{"formula": "monoclinic Sr3La3P3TeSe2", "sg": "Cm", "xc": "DSH", "calculated band gap Eg [eV]": 1.8}
{"formula": "monoclinic Ca2N2F", "sg": "C2/c", "case": "(001) biaxial strain, ε = +2%", "xc": "optB86b-vdW", "calculated band gap Eg [eV]": 0.0}
{"formula": "tetragonal Ca4Bi2O", "sg": "I4/mmm", "xc": "DFT (LDA)", "calculated band gap Eg [eV]": 0.8}
{"formula": "Ta2V2C3", "sg": "R3m", "case": "on the lattice of Ta2Nb2C3", "xc": "DFT (r2SCAN)", "remark": "doubtful", "resistivity ρ at 300 K [μΩ·cm]": 195}
{"formula": "orthorhombic SbF3", "sg": "Ama2", "case": "pressure: 1.5 GPa", "measured": "SbF3 (Ama2) at ambient pressure: optical gap 4.3 eV (UV-vis-NIR absorption edge)", "xc": "r2SCAN+rVV10", "calculated band gap Eg [eV]": 4.9}
{"formula": "monoclinic Mg3Ge2CN6", "sg": "C2/m", "xc": "DFT (LDA)", "remark": "doubtful: it includes the strain energy of another functional's geometry", "mixing energy relative to MgCN2 and MgGeN2 in the R-3m structure [meV per atom]": 398.4}
{"formula": "KBSiS4", "sg": "I-4", "xc": "DFT-PBEsol", "average volume per atom [Å3/atom]": 22}
{"formula": "orthorhombic LaYPtRh", "sg": "Amm2", "xc": "DFT-PBEsol", "resistivity ρ at 300 K [μΩ·cm]": 20}
{"formula": "orthorhombic Ti2CoPtNi2Zn2", "sg": "C222", "xc": "PET-OMat-S (machine-learned potential)", "enthalpy of formation [eV atom⁻¹]": -0.5}
{"formula": "monoclinic CsRbAl2S4", "sg": "C2", "case": "ε = -3% along [010], all other strain components zero", "xc": "MACE-MPA-0 (machine-learned potential)", "E_strain [meV per atom]": 1.792, "uniaxial stress (tension positive) [GPa]": -0.640}
{"formula": "rhombohedral Y2In2AlN5", "sg": "R-3m", "case": "applied [0001]–[11-20] shear of +3%", "xc": "DFT (r2SCAN)", "minimum optical phonon frequency ω_min at the Γ point (imaginary modes negative) [1/cm]": 75.72, "one-third of the trace of the high-frequency dielectric tensor": 7.792, "n_avg (long-wavelength limit, mean over directions)": 2.791}
{"formula": "RuAl7", "sg": "Fmmm", "xc": "PET-OMat-S (machine-learned potential)", "enthalpy of formation [eV atom⁻¹]": -0.2}